Calculated properties

formula, symmetry, system, functional, remark, result, measured
HgZn₄STe₄, R3m, "(112̄0) slab, 4.3 Å film", EV93, -, ionization potential (IP) 5.13 eV, -
C54 TiSi₂, Fddd, -, r2SCAN, -, a-axis lattice constant 4.780 angstrom; lattice constant b 8.233 angstrom; cell parameter along the c axis 8.531 angstrom; mass density 4.116 g/cc; nearest-neighbor distance averaged over all atoms 2.530 angstrom; mean nearest-neighbour (NN) distance of silicon for a coordination number of 10 2.665 angstrom, "a = 4.8, b = 8.27, c = 8.55 Å (quoted from Rosenkranz and Frommeyer, on the paper's own axes), density = 3.9 g/cm³ (orthorhombic)"
MgSc2SnO6, -, "(10-10) film, about 9 Å thick (on the ordered crystal's own axes), with In for the outermost Sc", r2SCAN, -, ionization potential (IP) 6.05 eV, -
Ba3Sr2In4, P-3m1, -, PBEsol, -, ΔHf -0.40 eV per atom, -
Nb₂Pd₉Bi, P4/mmm, "neutral V_Pd (site 1 of 4), 24-atom cell", HSE06, -, DOS within ~0.4 eV of EF 0.429 states/eV per atom, -
NbPd₇, I4/mmm, -, PET-MAD-S 1.6 (machine-learned potential), -, lowest optical phonon frequency at Γ (imaginary shown as negative) 100.7 cm-1, -
Ir₂AuZn₄, Cmmm, "Cd_Zn (11-fold site), 1 in 16", HSE06, -, substitution energy E_sub 0.65 eV, -
TiVN₂, P4/mmm, -, PBEsol+DMFT, -, maximum dynamically screened moment of a d shell in the paramagnetic state 1.282 μB; maximum instantaneous local moment of a d shell 2.101 μB; effective mass enhancement 2.818, -
V₅Ga₃, I4̄m2, "(100) slab, 9.1 Å film", r2SCAN+SOC, doubtful: it includes the strain energy of another functional's geometry, specific surface energy 2.38 J/m2, -
Ca₂Rh₃P, R3̄m, -, LDA, -, DOS within ~0.4 eV of EF 0.521 states/eV per atom, -
HgZn₂SSe₂, Imm2, "(010) slab, 4.0 Å film", HSE06, -, calculated Eg 2.46 eV, -
ScGe, I41/amd, -, PBEsol, -, DOS within ~0.2 eV of EF 0.700 states/eV per atom, -
1T-TiSe₂, -, "Sn_Se, 1 in 18", MS-PBEl, doubtful: it includes the strain energy of another functional's geometry, substitution energy E_sub 2.25 eV, -
LiVTiSe4, Cm, "(010) surface, 5.2 Å film", LDA, -, work function Φ 5.35 eV, -
HfTa₃C₂, P3̄m1, -, SCAN+rVV10, doubtful: it includes the strain energy of another functional's geometry, ΔHf -0.64 eV per atom, -
Mg3Cd2Zn2O7, Cm, "neutral Cd-on-Zn antisite (site 2 of 2), 42-atom cell, from the pure elements", LDA, doubtful: it includes the strain energy of another functional's geometry, E_form 0.93 eV, -
Ag₂HgSiSe₂Te₂, C2, -, HSE06, -, a-axis lattice constant 8.868 angstrom; lattice constant b 11.78 angstrom; cell parameter along the c axis 6.202 angstrom; mass density 6.153 g/cc; nearest-neighbor distance averaged over all atoms 2.510 angstrom; mean nearest-neighbour (NN) distance of silicon for a coordination number of 4 2.406 angstrom, -
Mn₂AgSnSe₄, I4̄2m, "Pb_Sn, 1 in 4", HSE06, -, total spin moment per cell 0.000 μB; largest local spin magnetic moment μ_spin 4.334 μB, -
SnZnS₂, Cm, "isolated sheet, 1 layer", GW (G0W0@PBE), -, calculated Eg 3.52 eV, -
NbTi2SiC4, Pm, -, optB88-vdW, doubtful: it includes the strain energy of another functional's geometry, ΔHf -0.16 eV per atom, -
TiWPt₂Al₄, Pmm2, "Pb_Al (site 2 of 4), 1 in 16", HSE06, -, substitution energy E_sub 2.64 eV, -
Nb₄GaC₂, R3̄m, -, r2SCAN, -, a-axis lattice constant 3.139 angstrom; cell parameter along the c axis 35.36 angstrom, -
SnSi6C2Ge5, P1, -, AM05, -, DOS within ~0.4 eV of EF 0.103 states/eV per atom, -
AlB2-type BaGa2, P6/mmm, -, HSE06, -, DOS within ~0.4 eV of EF 0.435 states/eV per atom, -
β-Mn-type Mo₃Al₂C, -, -, BEEF-vdW, -, DOS within ~0.4 eV of EF 0.680 states/eV per atom, -
MgGa₂Te₄, I4̄2m, "(101) slab, 5.4 Å film", HSE06, -, specific surface energy 0.31 J/m2, -
Sr₃Ti₂O₆, I4/mmm, "(101) slab, 7.6 Å film", HSE06, -, calculated Eg 0.00 eV, -
Sc₄InSe₆, P2₁/m, "Pb_In, 1 in 4", r2SCAN, -, DOS within ~0.4 eV of EF 0.327 states/eV per atom, -
Nb₂CoSi₂, C2/m, -, MACE-MPA-0 (machine-learned potential), -, ΔHf -0.68 eV per atom, -
Zr₆CI₁₂, R3̄, "Te_I (3-fold site), 1 in 24", r2SCAN+SOC, doubtful: it includes the strain energy of another functional's geometry, substitution energy E_sub 0.40 eV, -
Au₂Ag₇InSn₂, Amm2, "neutral Ag_Au, 36-atom cell", HSE06, -, DOS within ~0.4 eV of EF 0.273 states/eV per atom, -
Hf₃NbAl₂C₂, P3m1, -, optB88-vdW, -, DOS within ~0.4 eV of EF 0.344 states/eV per atom, -